DFT results

AM05 gives Pt₅Ba (P6/mmm) (biaxially strained by +0.5% in the (112̄0) plane) a D(E) averaged from about 0.2 eV below to about 0.2 eV above EF of 0.634 states/eV per atom.

LDA gives MoWTa (Fmm2) (biaxially strained by -0.8% in the (001) plane) a V/N of 15.7 Å³/atom.

PBEsol predicts that rutile tungsten(IV) oxide (biaxially strained by -2% in the (110) plane) has a D(E) averaged from about 0.2 eV below to about 0.2 eV above EF of 0.217 states/eV per atom and an average in-plane normal stress (+ tensile, − compressive) of -18.04 GPa.

HSE06 predicts that MgHgSeTe (R3m) has a calculated bandgap of 1.03 eV.

GFN1-xTB (tight binding) gives YGaIn₄N₆ (Cm) a V/N of 13.5 Å³/atom.

PBEsol0 gives silicon(IV) sulfide (SiS₂) (P2₁/c) a calculated smallest direct gap of 4.776 eV.

PBE+D3(BJ) predicts that ZnPbO₂ (P4/nmm) (biaxially strained by +1% in the (001) plane) has a conduction-band effective mass of 0.22 m0.

Experimentally, Ga2PAs (alloy, F-43m) has a band gap of 2.0 eV (300 K). GW (G₀W₀@PBE) gives CuAu-ordered Ga2PAs (P-4m2) a calculated bandgap of 1.74 eV.